Computed values

trigonal TaVC(11-20) surface (space group P3m1), 4.5 Å thick layer
functional: DFT-PBEsol
E_vac − E_F: 3.77 eV

trigonal Mg₃O₂Se (space group P-3m1), point defect P_O, sublattice concentration 1/8
functional: DFT-PBE
remark: doubtful
substitutional energy: 4.23 eV

Nb2W2Mo (space group C2/m), (100) surface, 12.9 Å film
functional: DFT-PBEsol
remark: doubtful: it includes the strain energy of another functional's geometry
surface energy γ: 3.14 J/m²

MoS2, sheet
functional: WC
electron affinity χ: 4.37 eV

rhombohedral ordered AlAs₀.₅Sb₀.₅ (space group R3m)
functional: DFT-PBE
theoretical energy gap: 0.48 eV

Ca2NCl (space group R-3m), (11-20) surface, 10.9 Å film
functional: r²SCAN+D3(BJ)-ATM
surface energy γ: 1.21 J/m²

hexagonal Ti₃CrMo₂N₆ (space group P-6)
functional: DFT-PBEsol
magnetization M: 0.04 Bohr magnetons per atom

hexagonal ordered InTe₀.₅Se₀.₅ (space group P6₃mc)
functional: DFT (LDA)
formation enthalpy: -0.39 eV/atom

monoclinic Ta₃Nb₂VAsP₅ (space group Cm)
functional: DFT-PBEsol
mean nearest-neighbour (NN) distance of niobium for a coordination number of 6: 2.525 Å
mean nearest-neighbour (NN) distance of vanadium for a coordination number of 6: 2.443 Å

Hf2Zr2C3N (space group R-3m), Bi substituting for Hf, 1 in 8
functional: DFT-r2SCAN
a-axis lattice constant: 3.316 Å
cell length c: 32.43 Å
average distance from the dopant site to its 6 nearest neighbors: 2.461 Å
change in cell volume per atom: 2.453 %

fcc nickel hydride(001) surface, 11.2 Å thick layer
functional: WC
remark: doubtful
electronic DOS in a window of about ±0.2 eV centered on the Fermi energy: 0.486 states/eV per atom

TaN (space group P-62m), (10-10) surface, 10.6 Å film
functional: DFT-PBE
surface energy γ: 3.30 J/m²

La4P3N (space group Pm-3m)
functional: PET-OMAD-S (machine-learned potential)
remark: doubtful: the cell and its end members may not have kept one structure
ΔE_mix vs. Fm-3m LaN and Fm-3m LaP: 126.5 meV atom⁻¹

tetragonal barium zirconate (space group I4/mcm), point defect F_O (site 1 of 2), sublattice concentration 1/18
functional: DFT-PBE
remark: doubtful
net spin magnetization integrated over the cell: 0.234 μ_B
maximum spin magnetic moment on a single atom: 0.030 μ_B

rock-salt cesium iodide(110) surface, 13.5 Å thick layer
functional: DFT (LDA)
remark: doubtful: it includes the strain energy of another functional's geometry
surface energy γ: 0.20 J/m²

trigonal CoNi₂ (space group P-3m1)
functional: DFT-PBEsol
magnetization M: 1.00 Bohr magnetons per atom

wurtzite zinc oxide(10-10) surface, 5.6 Å thick layer
functional: PBE+rVV10L
electron affinity χ: 4.55 eV
experimental value: electron affinity 4.6 eV ((10-10) face)

rhombohedral PbAl₂SnO₆ (space group R3), neutral point defect Al_Pb, 40-atom cell, μ_i = μ_i(pure element)
functional: SevenNet-0 (machine-learned potential)
formation energy E_f: -2.76 eV

Ti2InN3 (space group P-3m1)
functional: DFT-PBEsol
C33: 425.2 GPa
C44: 131.3 GPa

tetragonal zinc selenide (space group I-4m2), point defect I_Se, biaxial ε_∥ = -1% on (001), doping level 1/16
functional: DFT-PBE
a-axis lattice constant: 4.012 Å
cell length c: 5.938 Å
average distance from the dopant site to its 4 nearest neighbors: 2.829 Å
change in cell volume per atom: 2.620 %

Sn2GeSi (space group R3m)
functional: DFT-PBEsol
lowest zone-center optical phonon frequency (negative if imaginary): 44.98 cm-1

Mg₃Sc, film with its surfaces parallel to the (111) planes, approximately 8 Å thick, with Pt on the outermost Mg sites
functional: DFT-PBE
electronic DOS in a window of about ±0.2 eV centered on the Fermi energy: 0.817 states/eV per atom

trigonal ordered Sn₀.₂₅Si₀.₂₅Ge₀.₅ (space group P3m1), neutral point defect Sn_Ge (site 1 of 6), 36-site supercell
functional: HSE03
remark: doubtful: the step to a band edge, which was taken from another method's bands, may not hold here
theoretical energy gap between occupied and unoccupied states: 0.000 eV

trigonal Ti₃Mo₃C₂P₄ (space group P-3m1), neutral point defect Tiᵢ, 48-site supercell
functional: DFT-PBEsol
electronic DOS in a window of about ±0.4 eV centered on the Fermi energy: 0.418 states/eV per atom

ordered In₀.₅Ga₀.₅S₀.₅Se₀.₅, two-dimensional crystal
functional: DFT-PBEsol
remark: doubtful
ionisation energy: 5.89 eV

hexagonal Ge₃C(11-20) surface (space group P-6m2), 9.1 Å thick layer
functional: PBE+D3(BJ)
ionisation energy: 4.46 eV

orthorhombic Ti₂NbCo₈Al (space group Pmm2), point defect Pt_Co (site 2 of 4), sublattice concentration 1/16
functional: DFT-PBEsol
a-axis lattice constant: 4.688 Å
cell parameter along the b axis: 4.640 Å
cell length c: 6.616 Å
average distance from the dopant site to its 6 nearest neighbors: 2.457 Å
change in cell volume per atom: 2.281 %

In2NAs (space group Pmn21), (100) surface, 3.9 Å film
functional: PBE+D3(BJ)
remark: doubtful: it includes the strain energy of another functional's geometry
surface energy γ: 0.53 J/m²

monoclinic ordered MgSn₀.₅Ge₀.₅N₂ (space group Pc)
functional: DFT-PBEsol
mean atomic volume: 12.8 A^3/atom

monoclinic ordered Sn₁.₅Ge₁.₅N₄ (space group C2), point defect Al_Ge (site 1 of 2), sublattice concentration 1/6
functional: DFT-r2SCAN
a-axis lattice constant: 10.03 Å
cell parameter along the b axis: 7.167 Å
cell length c: 7.034 Å
average distance from the dopant site to its 4 nearest neighbors: 1.869 Å
change in cell volume per atom: 0.324 %

Sc4Ir7Si6 (space group Im-3m), Sb substituting for Si, 1 in 12
functional: DFT-PBE
substitutional energy: 1.01 eV

willemite-II silicon nitride (space group I-43d), neutral point defect Si_N, supercell of 28 atoms, under silicon-rich conditions
functional: DFT-PBE
remark: doubtful: it includes the strain energy of another functional's geometry
formation energy E_f: 6.13 eV